First-principles data

crystal, symmetry, case, method, remark, result, experiment
Zn3Ga2Se6, "R3, No. 146", +1% [0001] uniaxial strain, PBEsol, doubtful, total (electronic + ionic) dielectric constant 10.7, -
K2HSBr, "P21/m, No. 11", -, r2SCANh, -, theoretical minimum direct energy gap 4.673 eV, -
Al4NP2As, "Cm, No. 8", -, GFN1-xTB (tight binding), -, elastic Debye temperature θD 440.5 K, -
2H-tungsten(IV) sulfide, "P63/mmc, No. 194", -, rev-vdW-DF2, -, theoretical minimum direct energy gap 1.794 eV, smallest direct gap 1.97 eV (spectroscopic ellipsometry)
NbNi6Cd, P4/mmm, -, PBEsol, without LO-TO splitting, top zone-centre optical mode 270 cm^-1, -
Ag3AuTeSe, R3, -1.6% biaxial strain in the (0001) plane, PBEsol, doubtful: the gap is so narrow that the bands may be crossed or inverted, theoretical minimum direct energy gap 0.499 eV, -
TeO3, R-3c, +0.8% biaxial strain in the (10-10) plane, LDA, -, E_strained − E_unstrained 1.045 meV/atom; half-trace of the in-plane stress tensor (compression negative) 2.224 GPa, -
Al4P3As, R-3m, -, SOGGA, -, ΔHf -0.31 eV per atom, -
ordered Zn0.25Mg0.75S0.75Se0.25, "R3m, No. 160", -, revM06, -, theoretical energy gap 4.88 eV, -
L12 CrNi3, Pm-3m, +1% uniaxial strain along [001], SevenNet-l3i5 (machine-learned potential), -, "E_strained − E_unstrained 0.530 meV/atom; uniaxial stress (+ tensile, − compressive) 1.543 GPa", -
YCoAl5, P4/mmm, -, PBEsol+DMFT, -, largest paramagnetic-state d-shell local moment at long times 0.042 μ_B; largest instantaneous d-electron local moment 1.318 μ_B; effective mass enhancement 1.086, -
RbAg5, "P6/mmm, No. 191", -, PBEsol, -, C44 30.44 GPa; direction-averaged Drude plasma frequency 5.202 eV; intraband plasma frequency ωp (E ∥ ab) 4.682 eV; c-axis Drude plasma frequency 6.110 eV; mean ρ0 × λ over crystal directions 17.88 10⁻¹⁶ Ω m²; (ρλ)_ab 21.15 10⁻¹⁶ Ω m², -
Ba2Au, "I4/mmm, No. 139", -, r2SCAN, -, lowest optical phonon frequency at Γ (imaginary shown as negative) 49.09 cm^-1, -
Rb2CaCl2I2, "I4/mmm, No. 139", "(001) biaxial strain, ε = +2%", PET-MAD-S 1.6 (machine-learned potential), -, E_strained − E_unstrained 4.348 meV/atom; half-trace of the in-plane stress tensor (compression negative) 0.859 GPa, -
Na2ScInI4Br2, "P-1, No. 2", -, r2SCAN, -, total (electronic + ionic) dielectric constant 12.5, -
MgTi2W, P4/mmm, -, PBEsol, -, "C13 70.53 GPa; C33 97.76 GPa; C44 51.85 GPa; Poisson's ratio (Voigt–Reuss–Hill average) 0.286; speed of sound (longitudinal, polycrystalline) 4.758 km/s; aggregate shear-wave velocity VS 2.603 km/s", -